- Zn2HgMgTe4 (space group No. 8): PET-OMat-S (machine-learned potential) formation energy -0.48 eV/atom
- NiYC2 (space group No. 38): HSE06 hybrid DFT density of states within about 0.2 eV of the Fermi level 0.178 states/eV per atom, mean Fermi velocity 5.832 10⁵ m/s
- Al2AgAsSe2 (space group No. 119): GGA-PBEsol lowest optical phonon at the zone centre (negative if imaginary) 38.91 cm⁻¹
- IrTi (space group No. 123): r2SCAN meta-GGA density 13.41 g/cm³, mean distance to the nearest neighbour 2.701 Å, lattice constant a 2.927 Å, lattice constant c 3.471 Å, mean distance from the Ir site to its 12 nearest neighbours 2.776 Å [measured: a = 2.925, c = 3.446 Å (diffraction)]
- AlMg3ScO6 (space group No. 160): GGA-PBEsol lowest optical phonon at the zone centre (negative if imaginary) 78.16 cm⁻¹, mean electronic relative permittivity 3.429, long-wavelength refractive index (mean over directions) 1.852, birefringence (extraordinary less ordinary index) -0.089
- CdCaAsH (space group No. 186), +1% uniaxial strain along [11-20]: MACE-MPA-0 (machine-learned potential) energy relative to the unstrained cell 0.430 meV/atom, uniaxial stress, positive in tension 0.673 GPa
- PdSe2F (space group No. 20), +1% uniaxial strain along [100]: r2SCAN meta-GGA density of states within about 0.2 eV of the Fermi level 0.483 states/eV per atom, energy relative to the unstrained cell 0.213 meV/atom, uniaxial stress, positive in tension 0.401 GPa
- AgNaC2 (space group No. 123): PET-MAD-S 1.6 (machine-learned potential) formation energy 0.32 eV/atom
- SnPdSc (space group No. 216), on the lattice of ScNiSn: r2SCAN meta-GGA electron-phonon coupling constant λ 0.416, electrons' mean free path at 300 K 5.167 nm
- anti-NiAs-type NbN, +1.5% uniaxial strain along [1-100]: HISS volume 10.5 Å³/atom [measured: unstrained NbN (P63/mmc): volume = 10.55 Å³/atom (diffraction)]
- CaMgSeS (space group Amm2): TM (remark: doubtful: the cell and its end members may not have kept one structure) energy of mixing from CaMgS2 and CaMgSe2 in the Cmcm structure 17.50 meV/atom
- FeO (space group P42/mmc): r2SCAN meta-GGA (remark: not the ground state; doubtful: the cell isn't fully relaxed) volume 10.1 Å³/atom [measured: FeO (R-3m): volume = 10.04 Å³/atom (12 K, diffraction)]
- CuAgSr2S4 (space group No. 12): r2SCAN meta-GGA bulk modulus 51 GPa
- Cd4MgSe5 (space group No. 119): GGA-PBEsol formation energy -0.70 eV/atom
- RhHf (space group No. 51): GGA-PBEsol lowest optical phonon at the zone centre (negative if imaginary) 45.55 cm⁻¹
- Sn4CuPd2 (space group No. 166): WC density of states within about 0.2 eV of the Fermi level 0.377 states/eV per atom
- Al2AsPSe6Te2 (space group No. 1), on the lattice of Ga2AsPSe6Te2: GGA-PBEsol (remark: without LO-TO splitting) highest zone-center phonon 402 cm-1
- Ti4Al2O11 (space group No. 2): HSE06+D3(BJ) bulk modulus 45 GPa
- Ru2YGeP (space group No. 107): r2SCAN meta-GGA lattice constant a 4.126 Å, lattice constant c 9.730 Å, density 7.912 g/cm³, mean distance to the nearest neighbour 2.500 Å, mean distance from P to its 5 nearest neighbours 2.352 Å
- 2H-InAs, -0.8% uniaxial strain along [0001]: GGA-PBEsol lowest optical phonon at the zone centre (negative if imaginary) 37.15 cm⁻¹
- Sc2CH2 (space group No. 164), +1% biaxial strain in the (0001) plane: r2SCAN meta-GGA lowest optical phonon at the zone centre (negative if imaginary) 210.9 cm⁻¹
- ZnCa2Sr3N3Cl3 (space group No. 8): PET-MAD-S 1.6+D3(BJ) (machine-learned potential) transverse speed of sound in a polycrystal 3.097 km/s, elastic Debye temperature 376.8 K
- L10 PtFe (space group No. 123): EAM (force field) (remark: without LO-TO splitting) highest zone-center phonon 232 cm-1
- ZrCuY3S7 (space group No. 186): r²SCAN+SOC (remark: doubtful) hole mass (harmonic mean over directions) 1.332 m_e
- TiCr2 (space group Fd-3m), +1% uniaxial strain along [111]: HSE06 hybrid DFT (remark: without LO-TO splitting) highest zone-center phonon 405 cm-1
- SnMgCs2Cl6 (space group No. 225): PET-MAD-S 1.6 (machine-learned potential) shear modulus (Hill average) 15.18 GPa, Young's modulus (Hill average) 38.77 GPa, elastic constant C11 57.00 GPa, elastic constant C12 15.06 GPa, elastic constant C44 12.20 GPa, Poisson's ratio (Hill average) 0.278
- Al2PtRu (space group No. 123): HSE06 hybrid DFT lowest optical phonon at the zone centre (negative if imaginary) 142.6 cm⁻¹
- ScGeSe3 (space group Cmc21), +0.5% biaxial strain in the (010) plane: r²SCAN+rVV10 lowest optical phonon at the zone centre (negative if imaginary) 20.12 cm⁻¹
- GeTe (space group No. 156): rVV10 density of states within about 0.2 eV of the Fermi level 0.113 states/eV per atom
- Ag6TeO6 (space group No. 148): MACE-MPA-0 (machine-learned potential) shear modulus (Hill average) 13.86 GPa, Young's modulus (Hill average) 38.14 GPa, elastic constant C11 81.23 GPa, elastic constant C12 40.76 GPa, elastic constant C13 44.25 GPa, elastic constant C33 52.87 GPa
- Zn3Pt2Sc (space group No. 191), +1% biaxial strain in the (0001) plane: PET-MAD-S 1.6 (machine-learned potential) volume 16.4 Å³/atom
- SnZrO4 (space group No. 119), +2.4% biaxial strain in the (001) plane, other dimensions held: DFT-LDA calculated smallest direct gap 3.058 eV